Computed values

Crystal  Symmetry  System  observed  Method  Remark  Result
wurtzite AlN alloyed with Lu at 16.7% of the cation sites  -  (0001) film at -2% biaxial strain, one quasi-random Al40Lu8N48 cell  -  r2SCAN+rVV10  not checked against measurements  a-axis length 3.143 Å; unit-cell edge c 5.129 Å
Li2AuGa intermetallic  F-43m  -  a = 6.188 Å  DFT (r2SCAN)  -  unit cell dimension a 6.171 Å
zincblende Al0.83Sc0.17N with 12.5% La cation substitution  -  stress-free, one quasi-random Al34Sc8La6N48 cell  -  r2SCAN+rVV10  not checked against measurements  a-axis length 4.590 Å
4-formula-unit SrTiO3 perovskite supercell with 1 Ba substituted for Sr  -  (111) film clamped to the lattice of SrRuO3, space group Pm, pseudocubic axes a ≤ b ≤ c  -  DFT-PBEsol  not checked against measurements; for one orientation of the dopants  unit-cell dimension a 3.908 Å; lattice constant b 3.911 Å; cell parameter along the c axis 3.911 Å; volume per f.u. 59.79 Å3; mean octahedron–anion–octahedron bond angle 175.0 deg; max(abs(α − 90°), abs(β − 90°), abs(γ − 90°)) 0.3 deg